URhAl [P-62m] (+2.25% uniaxial strain along [0001]) was studied in PBEsol, where its calculated VBM–CBM gap equals 0.00 eV. Experiment gives unstrained URhAl (P-62m) a band gap of 0 eV (a metal, no gap).
cadmium cyanamide (CdCN2) [#166] (biaxial ε_∥ = -2.4%, (0001) plane) was studied in HSE06, where its calculated minimum direct band gap equals 3.812 eV, its E_strain equals 7.007 meV/atom and its half-trace of the in-plane stress tensor (compression negative) equals -3.415 GPa.
2H-tungsten ditelluride (+1.5% [11-20] uniaxial strain, lateral dimensions fixed) was studied in rev-vdW-DF2, where its reflectance (589 nm) equals 47.16 %, its index of refraction at 589 nm equals 4.706, its k (589 nm) equals 1.751, its index of refraction at 193 nm equals 1.640 and its k (193 nm) equals 2.046.
Within PBEsol, In3GaP2As2 [#38] is found to have a ΔE_f of -0.21 eV/atom.
Within r2SCAN, LaPtIn4Ga2 [P4/mmm] (+3% biaxial strain in the (001) plane) is found to have a N(E) within ~0.2 eV of E_F of 0.328 states/eV per atom, an E_strain of 13.94 meV/atom and a half-trace of the in-plane stress tensor (compression negative) of 3.055 GPa.
Within PET-MAD-S 1.6 (machine-learned potential), CaYCu4 [F-43m] is found to have a lowest zone-centre optic mode frequency (negative when imaginary) of 66.05 cm-1.
Within r2SCAN+D3(BJ), C7H5P [#7] is found to have a density of 1.290 g/cm³, a mean nearest-neighbour distance of 1.164 Å, a length of lattice vector a of 3.885 Å, a b-axis length of 5.711 Å, a lattice constant c of 13.96 Å and a lattice angle β of the conventional cell of 93.78 deg.
Within r2SCAN, SbAl4PAs4 [Imm2] (at 6 GPa) is found to have a calculated VBM–CBM gap of 0.00 eV.
Within PET-OMat-S (machine-learned potential), Rb2AgF5 [P4/mmm] is found to have a mean atomic volume of 21.1 Å^3/atom.
Within TASK, BaGaBO4 [#62] is found to have an electron effective mass m* of 0.49 m0.
GdAuAl4Ge2 [#166] was studied in PBEsol, where its net spin moment equals 0.88 μB per atom.
A15 Nb3Al [Pm-3n] (at 4.5 GPa) was studied in HISS, where its mean atomic volume equals 16.8 Å^3/atom.
PuCo2 [#227] was studied in PBEsol (remark: doubtful), where its density equals 14.52 g/cm³, its mean nearest-neighbour distance equals 2.587 Å, its length of lattice vector a equals 6.918 Å and its mean distance d_avg of the 6 nearest atoms from the Co site equals 2.446 Å. Measurements on PuCo2 (Fd-3m) find a density of 13.35 g/cm³ (Cu2Mg type, X-ray) and a = 7.095 Å (MgCu2 type).
Within HSE06+D3(BJ), GeH3BCl5PSn [P21/m] (at 1 GPa) is found to have a calculated VBM–CBM gap of 2.97 eV.
Within PBEsol, Ga3Al5PAs7 [#6] is found to have a calculated VBM–CBM gap of 1.03 eV.
Within OFR2, V5Ni [#194] (at the lattice parameters of Ta5Ni) (remark: doubtful) is found to have a net spin moment of 0.07 μB per atom.
Within r2SCAN, CaRhO [#131] (at the lattice parameters of CaRhN) is found to have a calculated VBM–CBM gap of 0.00 eV.
Within SCAN0, NaClF [#139] (biaxial ε_∥ = -1.6%, (110) plane) (remark: doubtful: the cell may not be fully relaxed) is found to have a calculated VBM–CBM gap of 4.69 eV.
Within rev-vdW-DF2, InGaSSe2 [#156] is found to have a ΔE_f of -0.48 eV/atom.
Within HSE06, MgAl2GeN4 [#121] is found to have a length of lattice vector a of 4.496 Å, a lattice constant c of 8.698 Å, a density of 3.909 g/cm³ and a mean nearest-neighbour distance of 1.895 Å.
Within PBEsol, Mo3Ir [#223] is found to have a mean atomic volume of 15.1 Å^3/atom.
Within PBEsol, RbAgCu2H4 [#216] is found to have a N(E) within ~0.2 eV of E_F of 0.079 states/eV per atom.
Within PBEsol, copper(I) phosphate (Cu3PO4) [#215] is found to have a N(E) within ~0.2 eV of E_F of 0.255 states/eV per atom.
Ge3Bi2Se3Te3 [#160] was studied in LDA (remark: doubtful: it includes the strain energy of another functional's geometry), where its ΔE_f equals -0.21 eV/atom.